First-principles data

barium pernitride (space group C2/c, no. 15) / r²SCAN / largest atomic moment: 0.22 μB / magnetisation: 0.00 T / size of the spin polarisation at Fermi level: 0.00 % / lead of parallel spins over the best other order: -28 meV per magnetic atom
SrLaFeMoO6 (space group P21, no. 4) / r²SCAN / largest atomic moment: 3.67 μB / magnetisation: 0.28 T / size of the spin polarisation at Fermi level: 100 % / lead of parallel spins over the best other order: 8 meV per magnetic atom
Zr2TiAu4 (space group I4/mmm) / r²SCAN / largest atomic moment: 0.54 μB / magnetisation: 0.06 T / size of the spin polarisation at Fermi level: 10 % / lead of parallel spins over the best other order: 4 meV per magnetic atom
cubic PbMoO3 / r²SCAN / largest atomic moment: 0.84 μB / magnetisation: 0.00 T / size of the spin polarisation at Fermi level: 0.00 % / lead of parallel spins over the best other order: -145 meV per magnetic atom
TiNiSi-type MnCoGe / PBEsol / largest atomic moment: 2.94 μB / magnetisation: 1.13 T / size of the spin polarisation at Fermi level: 37 % / lead of parallel spins over the best other order: 33 meV per magnetic atom; vs experiment: ordered moment 3.54 μB (for Mn, 1.2 K, neutron powder diffraction), saturation moment per atom 1.29 μB (TiNiSi type)
Ba2CuTaO6 (space group Fm-3m, no. 225) / r²SCAN+U / largest atomic moment: 0.97 μB / magnetisation: 0.00 T / lead of parallel spins over the best other order: -102 meV per magnetic atom
ZrTaMn2Ni4Sb4 (space group I-4, no. 82) / r²SCAN / largest atomic moment: 4.16 μB / magnetisation: 0.50 T / size of the spin polarisation at Fermi level: 35 % / lead of parallel spins over the best other order: 8 meV per magnetic atom
Fe2Pd (space group Fd-3m, no. 227) / r²SCAN / largest atomic moment: 2.91 μB / magnetisation: 1.77 T / size of the spin polarisation at Fermi level: 53 % / lead of parallel spins over the best other order: 184 meV per magnetic atom
K3Tc4O12 (space group P4/mmm) / r²SCAN+rVV10 / largest atomic moment: 0.53 μB / magnetisation: 0.01 T / size of the spin polarisation at Fermi level: 1 % / lead of parallel spins over the best other order: -12 meV per magnetic atom
yttrium nickelate (space group Pbcm, no. 57) / r²SCAN (remark: the magnetic order is undecided) / largest atomic moment: 0.85 μB / magnetisation: 0.00 T / lead of parallel spins over the best other order: -1 meV per magnetic atom; vs experiment: YNiO3 (monoclinic distorted perovskite, insulating state, P21/c): ordered moment 1.4 μB (powder, for Ni)
cobalt(II) telluride (space group P63/mmc, no. 194) / r²SCAN / largest atomic moment: 1.53 μB / magnetisation: 0.00 T / size of the spin polarisation at Fermi level: 0.00 % / lead of parallel spins over the best other order: -10 meV per magnetic atom
V2SiO5 (space group Fddd, no. 70) / r²SCANh / largest atomic moment: 1.48 μB / magnetisation: 0.00 T / lead of parallel spins over the best other order: -113 meV per magnetic atom